Simulation summary

compound  space group  system  functional  remark  volume per atom [Å3/atom]  experiment
GaLi2  P6_3/mmc, No. 194  -  DFT (PBE)  doubtful  16.1  GaLi2 (Cmcm): volume = 15.83 Å³/atom (diffraction)
ZrSiC2  P63mc  -3% biaxial strain in the (10-10) plane  DFT (PBEsol)  -  12.7  -